PBEsol predicts that C3Si5 (Cm) has a volume of 12.4 Å³ per atom.
PET-OMat-S (machine-learned potential) predicts that GaAl3N4 (P-43m) (remark: without LO-TO splitting) has a highest zone-center phonon of 690 cm⁻¹.
r²SCAN+D3(BJ) predicts that MgSiSb2 (P3m1) has a calculated band gap of 0.00 eV.
BLYP predicts that YBi2O4Cl (P4/mmm) (+2.25% biaxial strain in the (110) plane) has a calculated band gap of 1.54 eV. In the lab, unstrained YBi2O4Cl (P4/mmm) shows a band gap of 2.5 eV (powder, diffuse reflectance).
PBE+U predicts that Rb2Mn2NiO4 (C2/c) has a largest spin moment on one atom of 4.500 μB.
SCAN predicts that Ir has a volume of 13.8 Å³ per atom. Measurements on it find a volume of 14.15 Å³/atom (diffraction).
LDA predicts that NbCoSi (P-62m) (+1.12% shear strain between [0001] and [1-100]) has a density of states within about 0.2 eV of the Fermi level of 0.841 states/eV per atom, an energy relative to the unstrained cell of 0.787 meV/atom and a shear stress of 1.755 GPa.
PBEsol gives Au a bulk modulus of 177 GPa. In experiments on Au (Fm-3m), the bulk modulus is 169 GPa (298 K).
GLLB-SC gives a freestanding sheet of ordered MoS1.5Te0.5 (-1.5% biaxial strain in its plane) a hole mass (harmonic mean over directions) of 4.545 m_e.
r2SCAN gives a freestanding sheet of MoReSe4 (remark: doubtful: it includes the strain energy of another functional's geometry) a formation energy of -0.45 eV per atom.
PW91 gives CuNi2O4 (Fd-3m) (+0.8% biaxial strain in the (001) plane) a calculated band gap of 0.00 eV.
SevenNet-0 (machine-learned potential) predicts that ScInN2 (P3m1) has a volume of 15.3 Å³ per atom.